First-principles data

## ordered In$_{2}$Se$_{0.5}$S$_{2.5}$ (space group Pmmn, orthorhombic)
r2SCAN+rVV10, averaged at 300 K results
mean hole mass: 0.99 mₑ

## BaV$_{2}$O$_{6}$ (space group C222, orthorhombic)
DD-r2SCANH with spin-orbit coupling results
computed band gap: 5.55 eV

## ThTi$_{2}$O$_{6}$ (space group C2/c, monoclinic)
HSE06 results
formation energy: -3.48 eV/atom
expt.: ThTi2O6 (C2/m): formation enthalpy -3.566 eV/atom (298 K, oxide melt drop solution calorimetry)

## PaTc$_{2}$Al (space group Fm$\bar{3}$m, cubic)
r2SCAN results
volume: 17.0 Å³/atom

## Eu$_{2}$OsH$_{5}$ (space group I4mm, tetragonal)
r2SCAN results
bulk modulus: 58 GPa

## BaTa4O11 (space group P6322)
r2SCAN results
volume: 13.5 Å³/atom

## La$_{8}$Sn$_{5}$Bi (space group I$\bar{4}$, tetragonal), (310)-oriented surface
r2SCAN+rVV10 results
surface energy: 1.04 J/m2

## La$_{3}$Ga$_{4}$ (space group R$\bar{3}$, rhombohedral), (02$\bar{2}$1)-oriented surface
r2SCAN results
remark: perhaps lowered by a distortion
surface energy: 0.87 J/m2

## Sc3ZrN4 (space group Cmmm)
r2SCAN+rVV10 results
bulk modulus: 230 GPa

## SrPd$_{2}$In (space group Pna2$_{1}$, orthorhombic)
r2SCAN+rVV10 results
volume: 22.0 Å³/atom

## LiRh2Zn3 (space group Cmmm)
r2SCAN+rVV10 results
elongation of the equilibrium shape: 1.05
flatness of the equilibrium shape: 1.218
share of the equilibrium shape on its main form of face: 31 %
mean surface energy of the equilibrium shape: 1.72 J/m²
formation energy of a 5 nm particle: -0.257 eV per atom
sphericity of the equilibrium shape: 0.94

## Ba$_{2}$SrTi$_{2}$O$_{7}$ (space group I4/mmm, tetragonal), (001)-oriented surface
r2SCAN results
ionization energy: 3.34 eV